Simulation summary

* hexagonal intermetallic Sc$_{5}$Ga$_{3}$ (P6$_{3}$/mcm, hexagonal): DFT-PBE enthalpy of formation -0.52 eV/atom [experiment: formation enthalpy = -475 kJ/mol, or -0.616 eV per atom (give or take 0.021, by high-temperature direct synthesis calorimetry)]